{"formula": "tetragonal W10CoSi", "sg": "P4mm", "xc": "a learned potential, on a structure that the potential relaxed and DFT didn't", "MLIP-relaxed volume (no DFT relaxation) [Å^3/atom]": 15.10, "MLFF formation energy E_form of the MLFF-optimised structure without DFT re-optimisation [eV/atom]": 0.038, "energy relative to competing phases from a machine-learning potential, on a geometry optimized with the potential but not with DFT [meV atom⁻¹]": 135}
{"formula": "tetragonal SmNi4Sb2", "sg": "I4/mcm", "xc": "a learned potential, on a structure that the potential relaxed and DFT didn't", "MLIP-relaxed volume (no DFT relaxation) [Å^3/atom]": 16.08, "MLFF formation energy E_form of the MLFF-optimised structure without DFT re-optimisation [eV/atom]": -0.532, "energy relative to competing phases from a machine-learning potential, on a geometry optimized with the potential but not with DFT [meV atom⁻¹]": 26}
{"formula": "tetragonal Hf16Ni31InAl16", "sg": "I-4m2", "xc": "a learned potential, on a structure that the potential relaxed and DFT didn't", "MLIP-relaxed volume (no DFT relaxation) [Å^3/atom]": 14.05, "MLFF formation energy E_form of the MLFF-optimised structure without DFT re-optimisation [eV/atom]": -0.605, "energy relative to competing phases from a machine-learning potential, on a geometry optimized with the potential but not with DFT [meV atom⁻¹]": 39}
{"formula": "Sc4Ir3Sn", "sg": "P4/mmm", "xc": "a learned potential, on a structure that the potential relaxed and DFT didn't", "MLIP-relaxed volume (no DFT relaxation) [Å^3/atom]": 17.65, "MLFF formation energy E_form of the MLFF-optimised structure without DFT re-optimisation [eV/atom]": -0.901, "energy relative to competing phases from a machine-learning potential, on a geometry optimized with the potential but not with DFT [meV atom⁻¹]": 99}
{"formula": "hexagonal tantalum carbide", "sg": "P63/mmc", "xc": "a learned potential, on a structure that the potential relaxed and DFT didn't", "MLIP-relaxed volume (no DFT relaxation) [Å^3/atom]": 11.18, "MLFF formation energy E_form of the MLFF-optimised structure without DFT re-optimisation [eV/atom]": -0.663, "energy relative to competing phases from a machine-learning potential, on a geometry optimized with the potential but not with DFT [meV atom⁻¹]": 74, "lab value": "TaC (Fm-3m): volume 11.04 Å³/atom (diffraction); TaC (NaCl type, Fm-3m): formation enthalpy -34.2 kcal/mol (298 K)"}
{"formula": "rhombohedral YWN3", "sg": "R3", "xc": "a learned potential, on a structure that the potential relaxed and DFT didn't", "MLIP-relaxed volume (no DFT relaxation) [Å^3/atom]": 13.24, "MLFF formation energy E_form of the MLFF-optimised structure without DFT re-optimisation [eV/atom]": -0.984, "energy relative to competing phases from a machine-learning potential, on a geometry optimized with the potential but not with DFT [meV atom⁻¹]": 36}
{"formula": "tetragonal BaSc19C15", "sg": "I4", "xc": "a learned potential, on a structure that the potential relaxed and DFT didn't", "MLIP-relaxed volume (no DFT relaxation) [Å^3/atom]": 15.38, "MLFF formation energy E_form of the MLFF-optimised structure without DFT re-optimisation [eV/atom]": -0.484, "energy relative to competing phases from a machine-learning potential, on a geometry optimized with the potential but not with DFT [meV atom⁻¹]": 134}
{"formula": "rhombohedral Ti11Ta3Mo6Pt2Au6C16", "sg": "R-3m", "xc": "a learned potential, on a structure that the potential relaxed and DFT didn't", "MLIP-relaxed volume (no DFT relaxation) [Å^3/atom]": 12.00, "MLFF formation energy E_form of the MLFF-optimised structure without DFT re-optimisation [eV/atom]": -0.573, "energy relative to competing phases from a machine-learning potential, on a geometry optimized with the potential but not with DFT [meV atom⁻¹]": 74}
{"formula": "orthorhombic Ti10TaPt2B18", "sg": "Cmmm", "xc": "a learned potential, on a structure that the potential relaxed and DFT didn't", "MLIP-relaxed volume (no DFT relaxation) [Å^3/atom]": 9.41, "MLFF formation energy E_form of the MLFF-optimised structure without DFT re-optimisation [eV/atom]": -0.985, "energy relative to competing phases from a machine-learning potential, on a geometry optimized with the potential but not with DFT [meV atom⁻¹]": 41}
{"formula": "hexagonal BiSc8Te7", "sg": "P-6m2", "xc": "a learned potential, on a structure that the potential relaxed and DFT didn't", "MLIP-relaxed volume (no DFT relaxation) [Å^3/atom]": 25.24, "MLFF formation energy E_form of the MLFF-optimised structure without DFT re-optimisation [eV/atom]": -1.254, "energy relative to competing phases from a machine-learning potential, on a geometry optimized with the potential but not with DFT [meV atom⁻¹]": -2}
{"formula": "cubic Y4C3", "sg": "I-43d", "xc": "a learned potential, on a structure that the potential relaxed and DFT didn't", "MLIP-relaxed volume (no DFT relaxation) [Å^3/atom]": 17.05, "MLFF formation energy E_form of the MLFF-optimised structure without DFT re-optimisation [eV/atom]": -0.421, "energy relative to competing phases from a machine-learning potential, on a geometry optimized with the potential but not with DFT [meV atom⁻¹]": 25}
{"formula": "triclinic Y11Ta4MoO28", "sg": "P1", "xc": "a learned potential, on a structure that the potential relaxed and DFT didn't", "MLIP-relaxed volume (no DFT relaxation) [Å^3/atom]": 12.96, "MLFF formation energy E_form of the MLFF-optimised structure without DFT re-optimisation [eV/atom]": -3.647, "energy relative to competing phases from a machine-learning potential, on a geometry optimized with the potential but not with DFT [meV atom⁻¹]": 38}
{"formula": "orthorhombic Pt3Sb2", "sg": "Pnma", "xc": "a learned potential, on a structure that the potential relaxed and DFT didn't", "MLIP-relaxed volume (no DFT relaxation) [Å^3/atom]": 18.85, "MLFF formation energy E_form of the MLFF-optimised structure without DFT re-optimisation [eV/atom]": -0.199, "energy relative to competing phases from a machine-learning potential, on a geometry optimized with the potential but not with DFT [meV atom⁻¹]": 164}
{"formula": "rhombohedral La4Cu2Ga2Si2BrF", "sg": "R3m", "xc": "a learned potential, on a structure that the potential relaxed and DFT didn't", "MLIP-relaxed volume (no DFT relaxation) [Å^3/atom]": 22.67, "MLFF formation energy E_form of the MLFF-optimised structure without DFT re-optimisation [eV/atom]": -1.260, "energy relative to competing phases from a machine-learning potential, on a geometry optimized with the potential but not with DFT [meV atom⁻¹]": 37}
{"formula": "tetragonal KScGe", "sg": "P4/nmm", "xc": "a learned potential, on a structure that the potential relaxed and DFT didn't", "MLIP-relaxed volume (no DFT relaxation) [Å^3/atom]": 29.67, "MLFF formation energy E_form of the MLFF-optimised structure without DFT re-optimisation [eV/atom]": -0.459, "energy relative to competing phases from a machine-learning potential, on a geometry optimized with the potential but not with DFT [meV atom⁻¹]": 106}
{"formula": "cubic Ti6Os4Be13", "sg": "Im-3", "xc": "a learned potential, on a structure that the potential relaxed and DFT didn't", "MLIP-relaxed volume (no DFT relaxation) [Å^3/atom]": 11.79, "MLFF formation energy E_form of the MLFF-optimised structure without DFT re-optimisation [eV/atom]": -0.065, "energy relative to competing phases from a machine-learning potential, on a geometry optimized with the potential but not with DFT [meV atom⁻¹]": 422}